Calculated properties

* CsMgAl2F9 (No. 15): r²SCAN volume 12.6 Å³ per atom
* Hf2InB2 (No. 187): r²SCAN, with independent particles film's extinction coefficient k at 193 nm 1.92, film's refractive index n at 193 nm 1.81, thickness for an optical density of 3 at 193 nm 56 nm
* Rb2HfO3 (No. 36): r²SCAN0, of the electrons alone, at long wavelengths birefringence 0.008, refractive index 1.572
* Na3Zr4Se7 (No. 146): r²SCAN, from the optical spectrum plasma energy of the free electrons 2.77 eV
* Ni2Be3Si (No. 156), (01-12) surface plane, spin polarisation off: r²SCAN surface energy 1.91 J/m²
* NaFeSnO4 (No. 10), temperature: 300: Boltzmann equation in PET-OMat, on a structure that the potential relaxed and DFT didn't mean lattice thermal conductivity at 300 K by the Boltzmann equation in a learned potential 4.17 W/(m K), lattice thermal conductivity in its best direction at 300 K by the Boltzmann equation in a learned potential 6.48 W/(m K), lattice thermal conductivity in its worst direction at 300 K by the Boltzmann equation in a learned potential 1.32 W/(m K), ratio of the best direction's lattice thermal conductivity to the worst's at 300 K by the Boltzmann equation in a learned potential 4.92, mean lattice thermal conductivity with one isotope of each element at 300 K by the Boltzmann equation in a learned potential 4.19 W/(m K), mean width of the phonons, as a share of their frequency, at 300 K by the Boltzmann equation in a learned potential 5.80 %
* YbBe8As2P4 (No. 71): r²SCAN density 3.98 g/cm³, energy above competing phases 49 meV/atom, cohesive energy 3.87 eV/atom
* Mo4BS8Br3 (No. 174): HSE computed least direct gap 2.15 eV
* Pd3P2Se6S2 (No. 164): r²SCAN+rVV10 formation energy -0.29 eV per atom
* Tl2NiMnO6 (No. 14), (010) surface plane: r²SCAN surface energy 1.20 J/m²
* AgSn2SbTe2Se2 (Cmmm), (021) surface: r²SCAN+rVV10 surface energy 0.38 J/m²
* CsCoGe2O6 (P-31m): r²SCAN+U computed band gap 3.48 eV
* SrC6H (No. 187): r²SCAN density 3.13 g/cm³, energy above competing phases -5 meV/atom, cohesive energy 6.39 eV/atom, states at Fermi level 0.21 per eV per atom
* Li3Pd2Tl4 (No. 164), (0001) surface plane: r²SCAN surface energy 0.51 J/m²
* Y3AlN (Pm-3m): isotropic Eliashberg theory in r²SCAN superconducting temperature by isotropic Eliashberg theory in r2SCAN, with any correction for spin-orbit coupling 0.0 K
* BaTiV2O6 (Cmc21): r²SCAN+U density 4.39 g/cm³, energy above competing phases 50 meV/atom
* CuTaO3 (No. 167), temperature: 300: r²SCAN+U lattice thermal conductivity along c at 300 K by the Boltzmann equation in r2SCAN+U 6.07 W/(m K)
* Na2Ca5Si4S8 (No. 164): r²SCAN+rVV10 net magnetic moment 0.00 μB per atom
* Zn2GeSiAs4 (I-42m), (114) surface: r²SCAN+rVV10 surface energy 0.94 J/m²
* Sc3Si5 (P-62m), spin-orbit: if heavy: phonons alone in r²SCAN, at 300 K phonon-limited resistivity at 300 K 41.63 μΩ cm, mean free path of electrons at 300 K in r2SCAN, with any correction for spin-orbit coupling 5.6 nm
* SrBiO2I (No. 62): r²SCAN+rVV10 volume 22.7 Å³ per atom [experimental value: SrBiO2I (Cmcm): volume = 22.80 Å³/atom (diffraction)]
* Be4SiO6 (No. 21): r²SCAN volume 7.8 Å³ per atom
* KNa3Ba4Mg4Ga4Se16 (No. 82): r²SCAN net magnetic moment 0.00 μB per atom
* C15 Laves phase BaPd2 (No. 227), (111) surface plane: r²SCAN+rVV10 work function 2.32 eV